DFT results

Task: estimate the PBE result for CrB-type CaSi (-2% uniaxial strain along [010]).
Answer: cell parameter a 4.569 angstrom, b-axis lattice constant 10.55 angstrom, cell parameter along the c axis 3.916 angstrom, crystal density 2.399 g/cm^3, mean NN distance 2.762 angstrom and minimum first-shell coordination distance d_min of Ca 3.073 angstrom
Experiment gives CaSi (Cmcm) a = 4.59, b = 10.795, c = 3.91 Å (diffraction, on the paper's own axes). Experiment gives unstrained CaSi (Cmcm) a density of 2.39 g/cm³.

Task: estimate the rev-vdW-DF2 result for WMoS2Te2 (P3m1) (+1.6% uniaxial strain along [1-100]).
Answer: cell parameter a 3.386 angstrom, cell parameter along the c axis 13.24 angstrom, crystal density 7.641 g/cm^3, mean NN distance 2.532 angstrom, minimum first-shell coordination distance d_min of Mo 2.436 angstrom and largest Mo–ligand distance in the first coordination shell 2.728 angstrom

Task: estimate the LDA result for SbPO5 (C2/c, monoclinic).
Answer: cell parameter a 6.714 angstrom, b-axis lattice constant 8.083 angstrom, cell parameter along the c axis 7.022 angstrom, crystal density 4.505 g/cm^3, mean NN distance 1.644 angstrom and conventional unit-cell parameter β 115.8 degrees
Experiment gives it a = 6.791, b = 8.033, c = 7.046 Å (diffraction structure determination, on the paper's own axes).

Task: estimate the PBEsol result for MnCdPI (Cm, monoclinic) (+2% biaxial strain in the (001) plane).
Answer: cell parameter a 6.756 angstrom, b-axis lattice constant 4.022 angstrom, crystal density 5.534 g/cm^3, mean NN distance 2.489 angstrom and largest P–ligand distance in the first coordination shell 2.560 angstrom

Q: What does PBEsol give for Al2Co3GeO8 (Imm2, orthorhombic) (-2.25% uniaxial strain along [100])?
A: The cell parameter a is 5.440 angstrom, the b-axis lattice constant is 5.813 angstrom, the cell parameter along the c axis is 8.389 angstrom, the crystal density is 5.401 g/cm^3, the mean NN distance is 1.864 angstrom and the minimum first-shell coordination distance d_min of Ge is 1.822 angstrom.

Task: estimate the PBE result for MnFe2Ni2 (I4mm) (-1% uniaxial strain along [001]).
Answer: cell parameter a 2.487 angstrom, cell parameter along the c axis 17.43 angstrom, crystal density 8.747 g/cm^3, mean NN distance 2.440 angstrom, minimum first-shell coordination distance d_min of Fe 2.369 angstrom and largest Fe–ligand distance in the first coordination shell 2.521 angstrom

Task: estimate the PBE result for NiCo3Si4 (R3, rhombohedral).
Answer: cell parameter a 6.277 angstrom, cell parameter along the c axis 7.727 angstrom, crystal density 6.572 g/cm^3, mean NN distance 2.325 angstrom, minimum first-shell coordination distance d_min of Ni 2.350 angstrom and largest Ni–ligand distance in the first coordination shell 2.735 angstrom

Task: estimate the PBE+D3(BJ) result for 1T-SnSe2 (+1% uniaxial strain along [1-100]).
Answer: cell parameter a 3.868 angstrom, cell parameter along the c axis 5.979 angstrom, crystal density 5.965 g/cm^3, mean NN distance 2.732 angstrom, minimum first-shell coordination distance d_min of Sn 2.732 angstrom and largest Sn–ligand distance in the first coordination shell 2.744 angstrom
Experimentally, unstrained SnSe2 (CdI2 type (C6), P-3m1) has a = 3.811 Å. Experimentally, unstrained SnSe2 (trigonal, P-3m1) has a density of 6.01 g/cm³.

Task: estimate the PBEsol result for AlNb3C2 (P6_3/mmc, hexagonal) (-0.5% uniaxial strain along [0001]).
Answer: cell parameter a 3.102 angstrom, cell parameter along the c axis 18.96 angstrom, crystal density 6.932 g/cm^3, mean NN distance 2.286 angstrom, minimum first-shell coordination distance d_min of C 2.161 angstrom and largest C–ligand distance in the first coordination shell 2.220 angstrom

Task: estimate the PBE result for In2GaAsSb2 (P3m1) (at 4.5 GPa).
Answer: cell parameter a 4.363 angstrom, cell parameter along the c axis 10.71 angstrom, crystal density 5.813 g/cm^3, mean NN distance 2.620 angstrom, minimum first-shell coordination distance d_min of Ga 2.612 angstrom and largest Ga–ligand distance in the first coordination shell 2.650 angstrom

Q: What does PBE give for a 2D sheet of Sn2TiS4Se2?
A: The cell parameter a is 3.674 angstrom, the b-axis lattice constant is 19.22 angstrom, the mean NN distance is 2.535 angstrom and the thickness between the outermost atoms is 3.127 angstrom.

Task: estimate the PBEsol result for MnPtNi2 (Pmm2) (+2% biaxial strain in the (001) plane).
Answer: cell parameter a 2.754 angstrom, b-axis lattice constant 4.252 angstrom, cell parameter along the c axis 4.292 angstrom, crystal density 12.14 g/cm^3, mean NN distance 2.513 angstrom and minimum first-shell coordination distance d_min of Mn 2.506 angstrom

Task: estimate the PBEsol result for Ba2CaWO6 (Fm-3m).
Answer: cell parameter a 8.387 angstrom, crystal density 6.694 g/cm^3, mean NN distance 2.171 angstrom, minimum first-shell coordination distance d_min of Ca 2.265 angstrom and largest Ca–ligand distance in the first coordination shell 2.265 angstrom
In the lab, it shows a = 8.388 Å.

Q: What does PBE+D3(BJ) give for SnTiZr2S8 (P2/m, monoclinic) (+0.75% uniaxial strain along [100])?
A: The cell parameter a is 6.312 angstrom, the b-axis lattice constant is 3.572 angstrom, the cell parameter along the c axis is 11.27 angstrom, the crystal density is 3.957 g/cm^3, the mean NN distance is 2.513 angstrom and the minimum first-shell coordination distance d_min of Ti is 2.452 angstrom.

Q: What does r2SCAN give for FeTaO4 (P21/c) (remark: not the ground state)?
A: The cell parameter a is 5.585 angstrom, the b-axis lattice constant is 4.703 angstrom, the cell parameter along the c axis is 5.607 angstrom, the crystal density is 7.429 g/cm^3, the mean NN distance is 1.981 angstrom and the conventional unit-cell parameter β is 114.0 degrees.

Task: estimate the rev-vdW-DF2 result for GeReSe4 (P3m1, trigonal) (at 0.5 GPa).
Answer: cell parameter a 3.556 angstrom, cell parameter along the c axis 11.74 angstrom, crystal density 7.423 g/cm^3, mean NN distance 2.553 angstrom and Ge-site bond length averaged over the 6 nearest neighbours 2.561 angstrom

Task: estimate the PBEsol result for Sn3SiGe5C9 (P31m) (+2% biaxial strain in the (0001) plane).
Answer: cell parameter a 5.872 angstrom, cell parameter along the c axis 8.127 angstrom, crystal density 5.853 g/cm^3, mean NN distance 1.995 angstrom, minimum first-shell coordination distance d_min of Ge 1.946 angstrom and largest Ge–ligand distance in the first coordination shell 2.084 angstrom

Task: estimate the PBEsol result for SnGe5Se6 (Pm) (-0.5% biaxial strain in the (001) plane).
Answer: cell parameter a 4.010 angstrom, b-axis lattice constant 11.87 angstrom, cell parameter along the c axis 5.691 angstrom, crystal density 5.859 g/cm^3, mean NN distance 2.665 angstrom and minimum first-shell coordination distance d_min of Se 2.632 angstrom

Task: estimate the PBE result for Sn2GeSe3 (P-3m1, trigonal).
Answer: cell parameter a 4.190 angstrom, cell parameter along the c axis 10.29 angstrom, crystal density 5.805 g/cm^3, mean NN distance 2.944 angstrom, minimum first-shell coordination distance d_min of Ge 2.878 angstrom and largest Ge–ligand distance in the first coordination shell 2.878 angstrom

Task: estimate the r2SCAN+D3(BJ) result for PtZrSe4 (P2/m, monoclinic) (at 2 GPa).
Answer: cell parameter a 5.869 angstrom, b-axis lattice constant 3.739 angstrom, cell parameter along the c axis 6.078 angstrom, crystal density 7.506 g/cm^3, mean NN distance 2.565 angstrom and minimum first-shell coordination distance d_min of Se 2.533 angstrom

Q: What does PBE+D3(BJ) give for 1T-SnSSe (-1% biaxial strain in the (0001) plane)?
A: The cell parameter a is 3.716 angstrom, the cell parameter along the c axis is 5.965 angstrom, the crystal density is 5.348 g/cm^3, the mean NN distance is 2.633 angstrom, the minimum first-shell coordination distance d_min of Sn is 2.604 angstrom and the largest Sn–ligand distance in the first coordination shell is 2.691 angstrom.

Task: estimate the rVV10 result for VHf3S8 (P-3m1, trigonal) (+2% biaxial strain in the (0001) plane).
Answer: cell parameter a 3.670 angstrom, cell parameter along the c axis 22.80 angstrom, crystal density 5.263 g/cm^3, mean NN distance 2.545 angstrom, minimum first-shell coordination distance d_min of Hf 2.569 angstrom and largest Hf–ligand distance in the first coordination shell 2.570 angstrom

Task: estimate the LDA result for Ru2PtTiSi4 (Pm, monoclinic) (at 10 GPa).
Answer: cell parameter a 5.579 angstrom, b-axis lattice constant 2.976 angstrom, cell parameter along the c axis 6.424 angstrom, crystal density 8.680 g/cm^3, mean NN distance 2.382 angstrom and Ru-site bond length averaged over the 12 nearest neighbours 2.687 angstrom

Task: estimate the PBEsol result for paraelectric hexagonal GaYO3 (at 3 GPa).
Answer: cell parameter a 3.492 angstrom, cell parameter along the c axis 11.44 angstrom, crystal density 5.679 g/cm^3, mean NN distance 1.976 angstrom and Y-site bond length averaged over the 6 nearest neighbours 2.244 angstrom